First-principles data

At the MACE-MPA-0 (machine-learned potential) level, Hf2ZrCr2N5 [R3m] shows a volume of 11 Å³/atom.

At the BLYP+D3(BJ) level, ordered K₀.₅Na₀.₅H [P4/mmm] shows a volume of 17 Å³/atom.

According to DFT-PBEsol, In₅AlP₅As [P3m1] (+2.4% uniaxial deformation along [11̄00]) has a volume of 25 Å³/atom.

Experiment gives PbSb2O6 (P-31m) a volume of 14.49 Å³/atom (diffraction). According to PET-OMat-S (machine-learned potential), rosiaite-type PbSb₂O₆ has a volume of 15 Å³/atom.

According to EAM (force field), L12 Co₃Pt (at 5 gigapascals) has a volume of 12 Å³/atom.

In experiments on TiO2 (P42/mnm), the volume is 10.39 Å³/atom (diffraction). At the DFT-PBE level, TiO₂ [P3₂21] shows a volume of 20 Å³/atom.

According to DFT-PBE, Na2H2SbI [Pm] has a volume of 24 Å³/atom.

At the PET-OMat-S (machine-learned potential) level, GdLaPd₄ [F4̄3m] ((001)-plane biaxial strain: +2%) shows a volume of 20 Å³/atom.

According to DFT-PBEsol, LaPd₂Ge₂ [I4/mmm] has a volume of 19 Å³/atom.

At the rev-vdW-DF2 level, ScB₂N₃ [P3m1] shows a volume of 9 Å³/atom.

According to DFT (LDA), ordered TiSi₀.₅Ge₀.₅ [Pmmm] has a volume of 15 Å³/atom.

According to PET-MAD-S 1.6 (machine-learned potential), ordered Ge₀.₂₅Si₀.₇₅O₂ [Immm] ((001)-plane biaxial strain: +1.5%) has a volume of 8 Å³/atom.